Calculated properties

We ran r²SCAN+U, with Sm³⁺ and U = 8 eV on Sm3PbC (space group Pm-3m) (U: 8, valence: 3) and found that its r2SCAN+U band gap including 4f electrons is 0.00 eV.

We ran r²SCAN+rVV10 on NaEuCl3 (space group Cmcm) and found that its crystal density is 3.85 g cm⁻³, its formation energy with respect to competing phases is 17 meV atom⁻¹ and its E_coh is 4.04 eV per atom.

When PrMn2Si2 (space group I4/mmm) is calculated with GGA-PBE, the ΔHf is -0.54 eV per atom.

We ran r²SCANh on scheelite-type YTaO4 and found that its computed minimum vertical gap between the valence and conduction bands is 6.16 eV, its computed Eg^SOC is 5.87 eV, its crystal density is 7.54 g cm⁻³ and its formation energy with respect to competing phases is 17 meV atom⁻¹. Experimentally, YTaO4 (C2/c) has a band gap of 5.0 eV (transmittance). Experimentally, YTaO4 (phase not stated) has an optical gap of 5.1 eV (absorbance spectrum) and a density of 7.5 g/cm³ (Nb-activated phosphor).